Calculated properties

Within hybrid DFT (HSE06), Nb3Al3Si2C4 [P-3m1] is found to have a volume per atom of 12.3 Å³/atom.

the lanthanum indium selenide LaInSe2 [P2_1/m] was studied in DFT (PBEsol), where its volume per atom equals 25.8 Å³/atom.

ilmenite cadmium metastannate [R-3] (+2.4% (10-10) biaxial strain) was studied in PET-MAD-S 1.6 (machine-learned potential), where its volume per atom equals 13.4 Å³/atom.

the lithium cobalt phosphide LiCo2P2 [I4/mmm] was studied in r2SCAN+rVV10, where its volume per atom equals 12.1 Å³/atom.

SrLa2Hg3 intermetallic [P4/mmm] was studied in hybrid DFT (HSE06), where its volume per atom equals 30.7 Å³/atom.

Within HISS, yttrium niobate (YNbO4) [P2/c] (under uniaxial strain of +2.4% in the [100] direction) is found to have a volume per atom of 12.2 Å³/atom. When unstrained YNbO4 (C2/c) is measured, the volume is 12.22 Å³/atom (diffraction).

Within MS0, BeCdGeS2O2 [C2] is found to have a volume per atom of 16.1 Å³/atom.

Within hybrid DFT (HSE06), LiCuAl2SeTe3 [P1] is found to have a volume per atom of 27.0 Å³/atom.

Within DFT (PBEsol), the sodium cadmium fluoride Na2CdF6 [Fm-3m] is found to have a volume per atom of 13.8 Å³/atom.

Within MACE-MPA-0 (machine-learned potential), the rubidium lithium cadmium oxide RbLiCdO2 [P3m1] is found to have a volume per atom of 16.3 Å³/atom.

Within DFT (PBEsol), Hf3ZrRu4Sb4 [P-43m] is found to have a volume per atom of 20.4 Å³/atom.

Within DFT (PBEsol), zinc cyanamide (ZnCN2) [I-42d] (at 4 GPa) is found to have a volume per atom of 12.1 Å³/atom. As measured, ZnCN2 (I-42d) at ambient pressure has a volume of 13.16 Å³/atom (293 K, diffraction).

La2PtAuZn4 intermetallic [Amm2] was studied in SevenNet-l3i5 (machine-learned potential), where its volume per atom equals 20.5 Å³/atom.

Within GFN1-xTB (tight binding), ordered AlAs0.75Sb0.25 [Pmm2] (at 6 GPa) is found to have a volume per atom of 21.0 Å³/atom.

Within SevenNet-l3i5 (machine-learned potential), Sr2Zn2OSe2F2 [I4/mmm] is found to have a volume per atom of 18.2 Å³/atom.

BaNiSn2Ge [I4mm] was studied in hybrid DFT (HSE06), where its volume per atom equals 23.5 Å³/atom.